Compound  Symmetry  Functional  Remark  Result  lab value
C2 Nb1 V1  R-3m  DFT (r2SCAN)  the magnetic order is undecided  maximum local magnetic moment 0.35 μ_B; magnetization 0.00 T; Fermi-level spin polarization magnitude 0.0 %; FM stabilisation energy against the most favourable competing order -1 meV per magnetic atom  -
Cr2TeO6  P42/mnm  DFT (r2SCAN)  -  maximum local magnetic moment 2.36 μ_B; magnetization 0.00 T; FM stabilisation energy against the most favourable competing order -37 meV per magnetic atom  ordered moment = 2.45 μB (powder, for Cr, 4.2 K, neutron diffraction)
Co1 I4 K2  P2<sub>1</sub>  r2SCAN+U+rVV10  -  maximum local magnetic moment 2.59 μ_B; magnetization 0.00 T; FM stabilisation energy against the most favourable competing order -2 meV per magnetic atom  -
Ta3Ni6Si2  Im-3m  DFT (r2SCAN)  the magnetic order is undecided  maximum local magnetic moment 0.23 μ_B; magnetization 0.13 T; Fermi-level spin polarization magnitude 4 %  -
Co1 F6 Mn1  C2  r2SCAN+U  -  maximum local magnetic moment 3.25 μ_B; magnetization 0.00 T; FM stabilisation energy against the most favourable competing order -81 meV per magnetic atom  -
F3 Fe1 Li1  P1  DFT (r2SCAN)  -  maximum local magnetic moment 3.47 μ_B; magnetization 0.44 T  -
Mn2 O5 S1  I4<sub>1</sub>/amd  DFT (r2SCAN)  -  maximum local magnetic moment 4.09 μ_B; magnetization 0.00 T; FM stabilisation energy against the most favourable competing order -96 meV per magnetic atom  -
F2 O1 V1  Cc  r2SCAN+rVV10  -  maximum local magnetic moment 0.72 μ_B; magnetization 0.00 T; FM stabilisation energy against the most favourable competing order -3 meV per magnetic atom  -
clinopyroxene CaMnSi<sub>2</sub>O<sub>6</sub>  -  r2SCAN+U+rVV10  -  maximum local magnetic moment 4.21 μ_B; magnetization 0.00 T; FM stabilisation energy against the most favourable competing order -10 meV per magnetic atom  -
Mn2 O8 V3  Cm  r2SCAN+U  -  maximum local magnetic moment 3.94 μ_B; magnetization 0.00 T; FM stabilisation energy against the most favourable competing order -6.4 meV per magnetic atom  -
Li4Mn3CrO8  R-3m  r2SCAN+rVV10  -  maximum local magnetic moment 3.29 μ_B; magnetization 0.74 T; FM stabilisation energy against the most favourable competing order -65 meV per magnetic atom  -
Sc3Fe4AlGe  I212121  DFT (r2SCAN)  -  maximum local magnetic moment 2.62 μ_B; magnetization 0.58 T; Fermi-level spin polarization magnitude 21 %; FM stabilisation energy against the most favourable competing order 32 meV per magnetic atom  -
FeThBr6  P1  r2SCAN+U+rVV10  the magnetic order is undecided  maximum local magnetic moment 3.64 μ_B; magnetization 0.00 T; FM stabilisation energy against the most favourable competing order 0.0 meV per magnetic atom  -
U2B2C  R-3m  DFT (r2SCAN)  the magnetic order is undecided  maximum local magnetic moment 0.86 μ_B; magnetization 0.00 T; Fermi-level spin polarization magnitude 0.0 %; FM stabilisation energy against the most favourable competing order -3 meV per magnetic atom  -
Rb1 S2 Sn1  R-3m  DFT (r2SCAN)  the magnetic order is undecided  maximum local magnetic moment 0.04 μ_B; magnetization 0.02 T; Fermi-level spin polarization magnitude 16 %; FM stabilisation energy against the most favourable competing order 0.0 meV per magnetic atom  -
LiZnFeF6  P42nm  r2SCAN+U  -  maximum local magnetic moment 4.10 μ_B; magnetization 0.00 T; FM stabilisation energy against the most favourable competing order -1 meV per magnetic atom  -